D022 VNi3 (I4/mmm)
functional: PBE0
length of lattice vector a: 3.475 Å
unit cell dimension c: 7.115 Å
expt.: a = 3.54, c = 7.22 Å (D0_22)

CsDyZnTe3 (Cmcm)
functional: revPBE
length of lattice vector a: 4.494 Å
b: 17.832 Å
unit cell dimension c: 11.880 Å
expt.: a = 4.384, b = 16.709, c = 11.619 Å (153 K, diffraction, on the paper's own axes)

HfAu3 (Pmmn, no. 59)
functional: DFT (PBE)
length of lattice vector a: 4.862 Å
b: 6.102 Å
unit cell dimension c: 4.947 Å

farringtonite magnesium phosphate
functional: r2SCAN+rVV10
length of lattice vector a: 5.082 Å
b: 8.169 Å
unit cell dimension c: 8.815 Å
β angle: 121.25 degrees
expt.: a = 10.215, b = 4.739, c = 5.907 Å (chopinite (Mg-sarcopside), Mg3(PO4)2-II, 298 K, P21/a setting, powder XRD, on the paper's own axes)

L12 ScAl3 (Pm-3m)
functional: r2SCANh
length of lattice vector a: 4.082 Å
expt.: a = 4.1 Å (Cu3Au type)

galena (lead sulfide) (Fm-3m, no. 225)
functional: r2SCAN0
length of lattice vector a: 5.956 Å
expt.: a = 5.936 Å (cubic, 299 K)

L12 trinickel aluminide
functional: vdW-DF-cx
length of lattice vector a: 3.529 Å
expt.: a = 3.56 Å (L12, no ternary addition)

C14 HfAl2 (P63/mmc)
functional: r2SCAN meta-GGA
length of lattice vector a: 5.232 Å
unit cell dimension c: 8.645 Å
expt.: a = 5.244 Å (MgZn2 type (C14))